Calculated properties

- ordered Ba2Sb0.5As0.5 (Cmcm, orthorhombic): GAM density of states within about 0.4 eV of the Fermi level 0.631 states/eV per atom
- In3AlN2PAs (P1, triclinic), -1% strain applied along the [001] axis: M08-SO calculated band gap 2.84 eV
- ordered YW0.5Mo0.5 (P4mm, tetragonal): r2SCAN+SOC density of states within about 0.2 eV of the Fermi level 0.984 states/eV per atom, mean Fermi velocity 3.108 10⁵ m/s
- Ba3SrN4Br2 (P1): DFT (r2SCAN) density of states within about 0.2 eV of the Fermi level 0.459 states/eV per atom
- NiPS (P3m1, trigonal): rVV10 calculated band gap 0.00 eV
- barium strontium niobium oxide (BaSrNb4O12) (P2/m, monoclinic): mTASK calculated band gap 3.77 eV [experiment: Sr0.5Ba0.5Nb2O6 (tetragonal tungsten bronze, P4bm): band gap 3.26 eV (ceramic, spectroscopic ellipsometry)]
- TiZnAgCuS4 (I-4, tetragonal): DFT (PBEsol) (remark: doubtful) mean electronic relative permittivity 10.23, long-wavelength refractive index (mean over directions) 3.199
- BeMgGe2P4 (I-4, tetragonal): rSCAN volume 19.6 Å³/atom
- Na3AsSe4 (I-43m, cubic): ωB97X calculated band gap 6.31 eV
- AlNiP (P4/nmm): hybrid DFT (HSE06) calculated band gap 0.00 eV
- Ir-In compound IrIn2 (C2/m, monoclinic), (001) in-plane biaxial strain of +3%: DFT (PBEsol) density of states within about 0.2 eV of the Fermi level 0.487 states/eV per atom, mean in-plane stress, positive in tension 3.049 GPa
- Co-Rh-Zn compound CoRh2Zn (P4/mmm, tetragonal): DFT (PBEsol) calculated band gap 0.00 eV
- Mg-Y-Al-In compound Mg3Y6Al2In (Immm, orthorhombic): HSE12s calculated band gap 0.00 eV
- Pd2YLaMg2Si4 (C222, orthorhombic): hybrid DFT (HSE06) longitudinal speed of sound in a polycrystal 5.911 km/s, transverse speed of sound in a polycrystal 3.477 km/s, elastic Debye temperature 433.7 K
- Mn-Os-Al compound Mn2OsAl3 (P4/mmm, tetragonal): DFT (PBEsol) elastic constant C13 152.0 GPa, elastic constant C33 215.7 GPa, elastic constant C44 109.3 GPa, largest spin moment on one atom 2.071 μB, Poisson's ratio (Hill average) 0.316, longitudinal speed of sound in a polycrystal 5.672 km/s
- sodium scandium osmium hydride (NaScOsH6) (F-43m, cubic), lattice parameters set to NaLaOsH6 values: DD-RSH-CAM calculated band gap 4.03 eV
- Ta4CN (P-3m1, trigonal): SevenNet-l3i5 (machine-learned potential) elastic constant C44 91.57 GPa, Poisson's ratio (Hill average) 0.346, longitudinal speed of sound in a polycrystal 5.058 km/s, transverse speed of sound in a polycrystal 2.454 km/s, elastic Debye temperature 342.1 K
- Hf-Nb-Mo compound HfNb2Mo3 (Amm2, orthorhombic): PET-MAD-S 1.6 (machine-learned potential) volume 17.3 Å³/atom
- tungstenite (WS2) (P63/mmc, hexagonal), (0001) in-plane biaxial strain of +2%: rev-vdW-DF2 volume 18.6 Å³/atom [experiment: unstrained WS2 (P63/mmc): volume 17.68 Å³/atom (diffraction)]
- zirconium aluminum nitride (Zr6AlN) (R-3, rhombohedral): DFT (r2SCAN) calculated band gap 0.00 eV
- vanadium tungsten nitride (VW2N3) (Cm, monoclinic), lattice parameters set to TaW2N3 values: r2SCAN+D3(BJ) density of states within about 0.2 eV of the Fermi level 0.569 states/eV per atom
- TaWGeSi3 (Amm2, orthorhombic): hybrid DFT (HSE06) calculated band gap 0.00 eV
- lithium strontium copper fluoride (LiSrCuF6) (P312, trigonal): DFT (PBEsol) largest spin moment on one atom 1.129 μB
- LaCeIr2Ga6 (Amm2), -1% biaxial strain in the (001) plane: hybrid DFT (HSE06) volume 19.3 Å³/atom